Calculated properties

Formula  Symmetry  Case  Method  Remark  Result  experiment
Al2Sr3O6 (02-21)  R3c  -  r2SCAN  may be polar  surface energy 1.33 J/m2  -
tetragonal MoBaO4  -  carriers: electrons  a model fitted to full electron-phonon transport (PBEsol, on bands fitted to HSE06's)  not converged  highest direction-averaged electron power factor (PF), modelled by a fit to full matrix elements 2.9 μW/(cm K²)  -
CrSe2  P-3m1  -  vdW-DF-cx  -  highest magnetic moment on any atom 2.09 μ_B; magnetisation μ_0M 0.00 T; absolute spin polarisation at the Fermi level 0.00 %; ferromagnetic stabilization energy relative to the lowest competing magnetic order -11 meV per magnetic atom  -
MoZrN2 (10-13)  P6_3/mmc  -  r2SCAN  -  surface energy 1.28 J/m2  -
TiS3  P2_1/m  -  r2SCAN  -  electron density-of-states effective mass 1.19 m0; hole DOS mass 1.56 m0; average effective mass of holes with the r²SCAN functional 0.82 m0; smallest splitting between the lowest and next conduction bands near the conduction band minimum 0.34 eV; smallest principal value of the conduction-band effective mass tensor 0.42 m0; largest principal value of the conduction-band effective mass tensor 2.92 m0  hole mass 0.95 m_e (along b, nano-ARPES)
Al3Cu2Ba  P6/mmm  -  r2SCAN+rVV10  -  net magnetization 0.00 μB/atom  -
Ga3N20O56As  I-4  -  HSE06+D3  -  volume 13.3 Å³/atom  -
InS  Pnnm  Ni-for-In substitution  the study of a defect (r2SCAN, against HSE06's band edges)  -  E_form (mid-gap Fermi level, growth conditions favoring the defect) 1.73 eV  -
TiZr3N4  Pm-3m  -  r2SCAN  -  shear modulus μ 165 GPa; E 409 GPa  -
SnCu2Se2S  Cc  -  r2SCAN  -  calculated density 5.45 g/cm3; formation energy ΔE_cp relative to the most competing phases 32 meV/atom; E_coh per atom 3.52 eV per atom  -
MnMgO3 ilmenite  -  O self-interstitial  r2SCAN  -  O binding energy (one added atom) -2.37 eV; relaxation volume of one O interstitial 10.3 Å³; change in total magnetization of the cell upon insertion of one O atom 0.00 μ_B; absolute value of the volume change upon addition of a single oxygen atom 10.3 Å³  -
DyCoGa  Pnma  -  r2SCAN  -  mean energy for a set of vacant lattice sites 1.78 eV  -
SnNi15Fe4  P4/m  -  r2SCAN  -  volume 11.2 Å³/atom  -
W2Ti3O12  Pbcn  Mn interstitial  the study of a defect (r2SCAN, against HSE06's band edges)  -  E_form (mid-gap Fermi level, growth conditions favoring the defect) -1.56 eV; midgap interstitial formation energy E_form relative to the elemental phase -3.83 eV  -
Nb3SiC  Cmcm  -  r2SCAN  -  calculated density 7.35 g/cm3; formation energy ΔE_cp relative to the most competing phases -1 meV/atom; E_coh per atom 7.03 eV per atom; DOS(E_F) 0.44 per eV per atom  -
Li2Ca3Zn2P4  C2/m  -  r2SCAN+rVV10  -  net magnetization 0.00 μB/atom  -